First-principles data

[GW (G0W0 from PBE)] 4H-SiC, +3.6% equibiaxial strain in (0001): theoretical band gap = 2.71 eV; vs lab value: unstrained SiC (4H, P63mc): band gap = 3.25 eV (indirect)
[WC] Pb2C [Imm2], P = 4 GPa: theoretical band gap = 0.00 eV
[MACE-MPA-0 (machine-learned potential)] ZrEuO2Cl2 [P4mm]: formation energy = -2.79 eV per atom
[r2SCAN] rock-salt NbC: density of states within about 0.2 eV of the Fermi level = 0.363 states/eV per atom, mean Fermi velocity = 8.253 10⁵ m/s, shear modulus (Hill average) = 203.1 GPa, Young's modulus (Hill average) = 500.4 GPa, elastic constant C11 = 661.1 GPa, elastic constant C12 = 136.0 GPa; vs lab value: shear modulus = 188 GPa (B1, 300 K), Young's modulus = 580 GPa, C11 = 620 GPa (rock salt, single crystal), C12 = 200 GPa (rock salt, single crystal)
[PBE+D3] Zn2STe [R3m], -0.8% equibiaxial strain in (0001) (remark: doubtful: the gap is so narrow that the bands may be inverted): hole mass (harmonic mean over directions) = 0.177 m_e
[PBE] GaSr3PO7 [P6_3mc]: density = 3.958 g/cm³, mean distance to the nearest neighbour = 1.840 Å, lattice constant a = 5.817 Å, lattice constant c = 13.62 Å, mean distance from the Sr site to its first shell of neighbours = 2.557 Å
[PBE] IrTiSr2S6 [I4/m], P = 6 GPa: change in volume = -6.482 %
[LDA] GaBPSb [P3m1], +1.6% biaxial strain in (10-10), no Poisson relaxation: lowest optical phonon at the zone centre (negative if imaginary) = 78.01 cm⁻¹
[LAK] Ge2Si [P3m1], uniaxial [11-20] strain of +1.5%: electron effective mass = 0.33 electron masses
[PBE] zinc-blende ZnTe, +2.25% equibiaxial strain in (001): volume = 30.0 Å³ per atom; vs lab value: unstrained ZnTe (F-43m): volume = 28.22 Å³/atom (diffraction)
[PBEsol] alpha-GaN, -1.2% equibiaxial strain in (11-20) (remark: doubtful): mean in-plane stress, positive in tension = -4.960 GPa
[LDA] Al3Pt2 [P-3m1], P = 8 GPa: density of states within about 0.2 eV of the Fermi level = 0.170 states/eV per atom
[PBE] AlTi [R-3m]: formation energy = -0.20 eV per atom; vs lab value: AlTi (P4/mmm): formation enthalpy = -75 kJ/mol
[PBE] Hf2ZrBa3O9 [P-3m1]: density = 7.432 g/cm³, mean distance to the nearest neighbour = 2.279 Å, lattice constant a = 5.958 Å, lattice constant c = 7.297 Å, mean distance from the Hf site to its 6 nearest neighbours = 2.103 Å
[SevenNet-l3i5 (machine-learned potential)] FeCdMg2O4 [P4/mmm] (remark: without LO-TO splitting): highest zone-center phonon = 745 cm⁻¹
[LDA] PtCoHfSi2 [I-4m2]: density of states at the Fermi level = 0.532 states/eV per atom
[PBE+D3(BJ)] AlGaAsSb [R3m], -1% equibiaxial strain in (0001): volume = 25.8 Å³ per atom
[PBE] Al5Nb [P6_322], uniaxial [0001] strain of -1.6%: volume = 16.3 Å³ per atom
[PBEsol] Zr2AlTlO6 [Amm2]: formation energy = -2.68 eV per atom
[r2SCAN] ZnCdSn2O4 [Pm]: theoretical smallest direct gap = 1.058 eV
[PBEsol] NiFeTe2 [P-3m1], -1.2% equibiaxial strain in (11-20): lattice constant a = 3.870 Å, lattice constant c = 5.155 Å, density = 9.080 g/cm³, mean distance to the nearest neighbour = 2.554 Å, shortest distance from Te to its first shell of neighbours = 2.547 Å, longest distance from Te to its first shell of neighbours = 2.629 Å
[PBEsol] Zr2NO [R-3m], P = 7.5 GPa: lattice constant a = 3.185 Å, lattice constant c = 15.67 Å, density = 7.687 g/cm³, mean distance to the nearest neighbour = 2.234 Å, shortest distance from O to its first shell of neighbours = 2.302 Å, longest distance from O to its first shell of neighbours = 2.302 Å
[PBE] Zr2CoNaCl11 [C2/m] (remark: doubtful): electron effective mass = 3.33 electron masses
[GLLB-SC] TiZr2HfO8 [Pm], uniaxial [100] strain of +3.6%: hole mass (harmonic mean over directions) = 3.513 m_e
[PBEsol] Al8ZrLa [C2/m]: formation energy = -0.19 eV per atom
[PBE] FeLiK2P2 [Ibam]: lattice constant a = 6.073 Å, lattice constant b = 14.98 Å, lattice constant c = 5.843 Å
[PBE] GeSb2Se2Te2, 2D slab, strained +2.4% along both in-plane axes (remark: doubtful): electron affinity = 4.35 eV
[PBE] Ir2NbHfO8 [C2/m], uniaxial [001] strain of +1%: longest distance from O to its first shell of neighbours = 2.109 Å, mean transverse strain = -0.425 %
[PBEsol] SnZr2Pb3O9 [P4mm], in the unit cell of Pb3Ti2SnO9: mean distance to the nearest neighbour = 2.087 Å, mean distance from the Zr site to its first shell of neighbours = 2.020 Å
[r²SCAN+D3(BJ)] Mo4SSe7 [Pm], -3% biaxial strain in the (001) plane (remark: doubtful): electron effective mass = 0.48 electron masses
[PBEsol] beta-Ge3N4 [P63/m], +0.75% uniaxial strain along [1-100]: electron effective mass = 0.25 electron masses
[PET-OMat-S (machine-learned potential)] Ni6ZrHf [P-6m2]: lowest optical phonon at the zone centre (negative if imaginary) = 106.8 cm⁻¹